{"formula": "Y2V2O7", "sg": "Fd-3m", "xc": "r²SCAN+U", "magnetic moment per atom [μ_B/atom]": 0.2}
{"formula": "CdZnSn₂As₄", "sg": "I4̄, no. 82", "xc": "HSE06+D3", "calculated band gap [eV]": 0.7}
{"formula": "ZrSnSe4", "sg": "P-3m1", "case": "wavelength: 780, thickness: 2000, diameter: 20, bias: 3, gap: HSE06, bands: semilocal", "xc": "HSE06, with r²SCAN's spin-orbit correction", "calculated photodiode E_g [eV]": 0.84}
{"formula": "MgSbF₅", "sg": "C2/c, no. 15", "xc": "r²SCAN+rVV10", "magnetic moment per atom [μ_B/atom]": 0.0}
{"formula": "YSb₃Se₆", "sg": "P2₁/m, no. 11", "xc": "hybrid DFT (HSE06)", "calculated band gap [eV]": 1.3}
{"formula": "moncheite (PtTe₂)", "case": "(0001) face", "xc": "DFT (r2SCAN)", "workfunction [eV]": 4.4, "measured": "PtTe2 (1T, P-3m1): work function 4.65 eV (single crystal, (001) face, ultraviolet photoelectron spectroscopy)"}
{"formula": "PdCu₄ (131)", "sg": "Cmmm, no. 65", "xc": "DFT (r2SCAN)", "surface formation energy [J/m^2]": 1.7}
{"formula": "Cu3ZnV4O14", "sg": "P1", "xc": "r²SCAN+U", "bulk modulus [GPa]": 73}
{"formula": "PbSb2O6-type CaSb2O6", "sg": "P-31m", "case": "(0001) surface", "xc": "DFT (r2SCAN)", "remark": "may be polar", "surface formation energy [J/m^2]": 2.2}
{"formula": "GaAlO₃", "sg": "Pna2₁, no. 33", "xc": "DD-RSH-CAM with spin-orbit coupling", "calculated band gap [eV]": 7.2, "measured": "GaAlO3 (alloy, R-3c): band gap 6.45 eV (film, XPS energy-loss onset)"}
{"formula": "Ca₂WO₅", "sg": "P2₁/c, no. 14", "xc": "r²SCAN+rVV10", "shear modulus μ [GPa]": 64, "Young's modulus E [GPa]": 165}
{"formula": "YHf₃Ir₂", "sg": "Fmm2, no. 42", "xc": "DFT (r2SCAN)", "average volume per atom [Å³ per atom]": 21}
{"formula": "Pt₇AgSb₂", "sg": "I4/mmm, no. 139", "xc": "DFT (r2SCAN)", "mass density [g/cm³]": 15.97, "energy relative to the most stable decomposition products [meV/atom]": 26, "cohesive energy [eV atom⁻¹]": 4.97, "total DOS at the Fermi energy [per eV per atom]": 0.47}
{"formula": "Ga₈SbAs₇", "sg": "F4̄3m, no. 216", "xc": "DFT (r2SCAN)", "r2SCAN Boltzmann-transport lattice thermal conductivity κ_l along the best-conducting direction at room temperature [W/(m·K)]": 28.12}
{"formula": "Ta₃WTe₂S₆", "sg": "Imm2, no. 44", "xc": "rev-vdW-DF2", "mass density [g/cm³]": 7.74, "energy relative to the most stable decomposition products [meV/atom]": 68, "total DOS at the Fermi energy [per eV per atom]": 0.52}
{"formula": "TaAl₅", "sg": "P6₃22, no. 182", "xc": "DFT (r2SCAN)", "ratio of the second-largest to the largest principal plasma energy": 0.90, "fraction of incident solar radiation absorbed by a flat surface [%]": 41, "T_vis (daylight, 10 nm thick film) [%]": 14, "plasmonic FOM (−Re ε/Im ε) at 633 nm": 0.00, "optical reflectivity at a wavelength of 633 nm [%]": 55, "reflectance contrast between polarisations at 633 nm [points]": 3}
{"formula": "Th₂GeSi", "sg": "Pmc2₁, no. 26", "xc": "r²SCAN, for the best-conducting or the mean polarisation", "remark": "above a zero of ε1 at 0.60 eV that is too damped to count", "lowest plasmon excitation energy (polarization-averaged or polarized along the best-conducting direction) [eV]": 14.74}
{"formula": "ZnIn₂SnP₄", "sg": "I4̄, no. 82", "case": "bands: hse06, direction: fastest, kelvin: 300, field: 100, length: 50", "xc": "ensemble Monte Carlo (on r²SCAN's valleys corrected by HSE06)", "μ_e along the field (Monte Carlo) [cm²/Vs]": 4200}
{"formula": "Ag₂CdSnSeS₃", "sg": "Pc, no. 7", "case": "carriers: holes", "xc": "HSE06 with spin-orbit coupling where it matters, at 300 K", "hole density-of-states effective mass (HSE06) [m₀]": 1.21}
{"formula": "RuPt7", "sg": "Fm-3m", "case": "(331) surface", "xc": "DFT (r2SCAN)", "surface formation energy [J/m^2]": 2.0}
{"formula": "Na₂Ta₄O₁₁", "sg": "R3̄c, no. 167", "xc": "r²SCANh", "magnetic moment per atom [μ_B/atom]": 0.0}
{"formula": "InNb₃N₄", "sg": "Pm3̄m, no. 221", "xc": "r²SCAN, from the optical spectrum", "ω_p,intra [eV]": 6.47}
{"formula": "corundum-type Mg₄Nb₂O₉", "xc": "harmonic phonons in HSE06 (as a correction to r²SCAN's)", "HSE06 rms displacement of O along one axis at 298 K [Å]": 0.073, "HSE06 oxygen phonon band center [cm^-1]": 456}
{"formula": "Tl2Cu2ZrTe4", "sg": "C2/m", "case": "(20-1) surface", "xc": "r²SCAN+rVV10", "surface formation energy [J/m^2]": 0.3}
{"formula": "Ag₂GaBS₄", "sg": "I4̄, no. 82", "xc": "DFT (r2SCAN)", "shear modulus μ [GPa]": 22, "Young's modulus E [GPa]": 59}
{"formula": "Ta₂Cr₂C₃", "sg": "C2/m, no. 12", "case": "wavelength: 633, thickness: 10", "xc": "DFT-PBEsol", "minimum plasma energy over polarizations [eV]": 2.28, "ratio of the second-largest to the largest principal plasma energy": 0.86, "optical reflectivity at a wavelength of 633 nm [%]": 55, "plasmonic FOM (−Re ε/Im ε) at 633 nm": 0.00, "CIE L*": 76, "colour coordinate a*": 4}
{"formula": "Ag₂HfF₇", "sg": "C2/c, no. 15", "xc": "DFT (r2SCAN)", "mass density [g/cm³]": 7.35, "energy relative to the most stable decomposition products [meV/atom]": 18, "cohesive energy [eV atom⁻¹]": 4.50}
{"formula": "Ni8Ge", "sg": "I4/mmm", "xc": "r²SCAN+rVV10", "calculated band gap [eV]": 0.0}
{"formula": "SrZrSe₃", "sg": "Pnma, no. 62", "xc": "r²SCANh", "E_f [eV atom⁻¹]": -1.9}
{"formula": "Sn₃As₂Te₂S₄", "sg": "R3̄m, no. 166", "xc": "r²SCAN+rVV10", "average volume per atom [Å³ per atom]": 25}
{"formula": "Mn5Si3-type Y₅Si₃", "xc": "DFT (r2SCAN)", "root-mean-square band velocity at E_F [10⁵ m/s]": 2.23, "a-axis plasma frequency [eV]": 1.62, "ħω_p,b [eV]": 1.62, "Drude plasma frequency for E ∥ c [eV]": 1.70}
{"formula": "Zn₃CoFe₈O₁₆", "sg": "P4̄m2, no. 115", "xc": "r²SCAN+U", "magnetic moment per atom [μ_B/atom]": 0.0}